1. ordered Zn<sub>0.5</sub>Cd<sub>0.25</sub>Hg<sub>0.25</sub>S<sub>0.75</sub>Se<sub>0.25</sub> (space group Pm), +2.4% (001) biaxial strain, out-of-plane dimension fixed: PBEsol strain energy 11.40 meV atom⁻¹, mean in-plane stress σ<sub>∥</sub> (positive = tensile) 3.188 GPa
2. MgYSn2 (space group I4/mmm): PET-OMat-S (machine-learned potential) compression modulus 54 GPa
3. ordered Cs<sub>0.25</sub>Li<sub>0.75</sub>Br (space group Pm-3m): AM05 highest phonon frequency at q = 0 for the cell used in the calculation 177.2 cm-1
4. TiIn (space group P4/mmm): HSE06 average volume per atom 18.8 Å³/atom
5. LiHfCu<sub>4</sub> (space group F-43m): PBEsol compression modulus 130 GPa
6. LaPdAuZn (space group R3m): MS2 (remark: doubtful: it includes the strain energy of another functional's geometry) formation energy from the elements -0.66 eV/atom
7. Li<sub>2</sub>MgH<sub>4</sub> (space group I4/mmm): WC average volume per atom 10.5 Å³/atom
8. CaRuGa2 (space group P4/mmm): r2SCAN average volume per atom 17.7 Å³/atom
9. ordered Zn<sub>0.8</sub>Hg<sub>0.2</sub>Te (space group R3m): Stillinger-Weber (force field) average volume per atom 29.4 Å³/atom
10. LiYSe<sub>2</sub> (space group P4/mmm): SCAN0 calculated electronic band gap 1.90 eV
11. MgLa<sub>2</sub>N<sub>2</sub> (space group I4/mmm): PET-MAD-S 1.6 (machine-learned potential) average volume per atom 19.0 Å³/atom
12. C (space group Fd-3m), +2.4% uniaxial strain along [111], other dimensions held: HSE06+BSE n(589 nm) with excitonic effects 2.517 [measured: unstrained C (diamond, Fd-3m): refractive index 2.42 (visible light)]
13. ordered AgAl<sub>0.5</sub>Ga<sub>0.5</sub>S<sub>2</sub> (space group I-4): HSE06 calculated electronic band gap 2.71 eV
14. L10 CoPt (space group P4/mmm), uniaxially strained by +2% along [001]: optB88-vdW average DOS within approximately ±0.2 eV of the Fermi level 1.119 states/eV per atom, mean magnitude of the group velocity on the Fermi surface 3.877 10⁵ m/s, spin polarization near E<sub>F</sub> -63.86 %, maximum atom-resolved spin moment 1.848 μB, strain energy 3.458 meV atom⁻¹, longitudinal stress in uniaxial tension (+) or compression (−) 4.112 GPa [measured: CoPt (P4/mmm): ordered moment 1.7 μB (for Co, on a powder)]
15. TiTa<sub>7</sub> (space group P4/mmm): r2SCAN (remark: without LO-TO splitting) top zone-centre optical mode 209 cm-1
16. Hf<sub>3</sub>VC<sub>2</sub>Si<sub>2</sub> (space group P3m1): PBEsol net magnetic moment μ 0.05 Bohr magnetons per atom